Simulation summary

1. WSSe in P3m1, +1.5% biaxial strain in the (0001) plane: PET-OMat-S+D3(BJ) (machine-learned potential) strain energy Es 6.104 meV atom⁻¹, mean in-plane stress (negative in compression) 3.493 GPa
2. C16H4Cl4N4 in P-1, at 6 GPa: MACE-MPA-0+D3(BJ) (machine-learned potential) (remark: doubtful: it relaxed to a cell whose proportions differ from the given one's by over 8%) volume 10.6 Å3/atom [experiment: C16H4Cl4N4 (P-1) at ambient pressure: volume = 12.89 Å³/atom (296 K, diffraction)]
3. tetragonal PtNi₃ in I4/mmm, opposite spins on successive (100) layers: r²SCAN net magnetization 0.00 Bohr magnetons per atom [experiment: Ni0.75Pt0.25 (alloy): saturation moment per atom = 0.44 μB]
4. Mg2Sn5S5Se2 in R3m: r²SCAN ρ 4.865 g/cm^3, average distance from each atom to its closest neighbor 2.832 Å, unit-cell parameter a 4.022 Å, c-axis lattice parameter 70.18 Å, average distance from the Sn site to its 6 nearest neighbors 2.910 Å
5. orthorhombic LaMnGe in Pmmn, parallel spins: AM05 net magnetization 0.61 Bohr magnetons per atom
6. Ni2GeSi in Pmc21: PBEsol formation energy -0.47 eV atom⁻¹
7. cubic Mn₃Ni in Pm-3n: MEAM (force field) (remark: without LO-TO splitting) top zone-centre optical mode 298 cm⁻¹
8. cubic perovskite KYbF3 in Pm-3m: r²SCAN (remark: 4f levels left out) calculated minimum direct band gap 7.214 eV
9. trigonal In₄Ga₂P₅As in P3m1: WC (remark: doubtful: the gap is so narrow that the bands may be crossed or inverted) calculated band-gap energy 0.04 eV
10. orthorhombic GaNbO₄ (gallium niobate) in Pnc2: AM05 calculated band-gap energy 3.04 eV
11. orthorhombic InAl₃NSb₃ in Pmm2: r²SCAN (remark: without LO-TO splitting) top zone-centre optical mode 394 cm⁻¹
12. YScSb in P4/nmm: HSE06 (remark: doubtful: it includes the strain energy of another functional's geometry) formation energy -1.03 eV atom⁻¹
13. trigonal KInBiH in P3m1: r2SCAN+rVV10 effective mass of electrons 0.04 m_e
14. orthorhombic Hf₃TaAu₈ in Immm: r²SCAN formation energy -0.39 eV atom⁻¹
15. triclinic ordered In₀.₅Al₀.₂₅Ga₀.₂₅Se in P1: AM05 (remark: doubtful: it includes the strain energy of another functional's geometry) formation energy -0.54 eV atom⁻¹
16. tetragonal IrRu₈ in I4/mmm: GFN1-xTB (tight binding) (remark: without LO-TO splitting) top zone-centre optical mode 194 cm⁻¹
17. tetragonal ordered Sr₀.₅Ca₀.₅CrO₄ in I-4m2: r²SCAN (remark: doubtful) directionally averaged hole effective mass (harmonic mean) 4.945 m_e
18. trigonal SnGeS₃ in P-31m: rMS-RPBEl N(E) within ~0.2 eV of EF 0.442 states/eV per atom
19. rhombohedral Ir₂AgCu₃Al₂ in R3m, ε_biax = +2% in the (0001) plane: PET-MAD-S 1.6 (machine-learned potential) volume 13.7 Å3/atom
20. delta-Ni₅Ga₃: SevenNet-0 (machine-learned potential) volume 11.9 Å3/atom [experiment: volume = 11.92 Å³/atom (diffraction)]
21. tetragonal La₂Ir₄GaPb₃ in P-4m2: HSE06 formation energy -0.39 eV atom⁻¹
22. Zn6TeS5 in P31m: PBEsol elastic stiffness coefficient c13 42.50 GPa, elastic stiffness coefficient c33 139.8 GPa, elastic stiffness coefficient c44 26.05 GPa, Poisson's ratio (Hill) 0.310, longitudinal wave speed cL in a polycrystal 4.982 km/s, transverse acoustic velocity vT in polycrystalline form 2.615 km/s
23. tetragonal Ca₃PbSe₄ in P4/mmm: PBEsol calculated band-gap energy 0.93 eV
24. orthorhombic Fe₃CoPt₂Ni₂ in Pmmm, ε_[100] = +1.5%, uniaxial: MACE-MPA-0 (machine-learned potential) strain energy Es 1.386 meV atom⁻¹, σ_uniaxial (tensile > 0) 2.334 GPa
25. monoclinic AgGa₂S₃Cl in Cm: r²SCAN calculated band-gap energy 1.87 eV
26. trigonal Sn₅Ge₁₀Pb in P3m1, ε_biax = +2% in the (0001) plane: r²SCAN calculated band-gap energy 0.00 eV
27. rhombohedral In₄GaP₄Bi in R3m, ε_biax = -3% in the (0001) plane: PET-MAD-S 1.6 (machine-learned potential) strain energy Es 17.07 meV atom⁻¹, mean in-plane stress (negative in compression) -3.446 GPa
28. Ba2InTe4 in P21/m: PET-OMAD-S (machine-learned potential) (remark: without LO-TO splitting) top zone-centre optical mode 188 cm⁻¹
29. trigonal ordered Ga₀.₆₂₅Al₀.₃₇₅Se₀.₆₂₅S₀.₃₇₅ in P3m1, at p = 6 GPa: HSE06+D3(BJ) calculated minimum direct band gap 2.537 eV
30. Hf5CrN6 in C2/m: r²SCAN (remark: not the ground state; doubtful: the run may have ended in a false, metastable or unconverged electronic or spin state) N(E) within ~0.4 eV of EF 0.491 states/eV per atom, largest local spin magnetic moment μ_spin 0.000 Bohr magnetons
31. monoclinic Li₂UTe₃ in C2/m: PBEsol+U+SOC net magnetization 0.27 Bohr magnetons per atom
32. Cd3MgS2Te2 in Pmm2, -0.8% biaxial strain in the (100) plane: r²SCAN unit-cell parameter a 4.366 Å, unit-cell edge length b 4.451 Å, c-axis lattice parameter 12.00 Å, ρ 4.849 g/cm^3, average distance from each atom to its closest neighbor 2.629 Å, shortest bond length from Mg to its first coordination sphere 2.484 Å